Simulation summary

Within RPA, ReB4 (P6_3/mmc, No. 194) (using the r²SCAN-relaxed structure) (remark: Reuss's bound; only a stand-in for this quantity) is found to have a bulk modulus K of 315 GPa.
orthorhombic perovskite NaMnF3 was studied in HSE06+D3, where its bulk modulus K equals 68 GPa.
Within RPA, hemimorphite (Zn4Si2O7(OH)2·H2O) (using the r²SCAN-relaxed structure) is found to have a bulk modulus K of 86 GPa. As measured, it has a bulk modulus of 70 GPa (hemimorphite, isothermal, pressure derivative fixed at 4, X-ray diffraction).
NdScO3 (Pnma, No. 62) was studied in MS2, where its bulk modulus K equals 174 GPa.
antifluorite Mg2Sn was studied in r2SCAN+D4, where its bulk modulus K equals 47 GPa. In the lab, it shows a bulk modulus of 41 GPa.
Within revTPSS, perovskite NaOsO3 is found to have a bulk modulus K of 154 GPa. As measured, it has a bulk modulus of 152 GPa (orthorhombic perovskite, synchrotron XRD compression to 41 GPa).
Within r2SCAN+D4, akimotoite (MgSiO3) is found to have a bulk modulus K of 216 GPa. Experimentally, it has a bulk modulus of 212 GPa (ilmenite structure, 298 K, adiabatic).
Within LDA, CeRhAs (Pnma, No. 62) is found to have a bulk modulus K of 110 GPa. As measured, it has a bulk modulus of 70 GPa (250 K, synchrotron powder XRD in a diamond anvil cell to 2.5 GPa).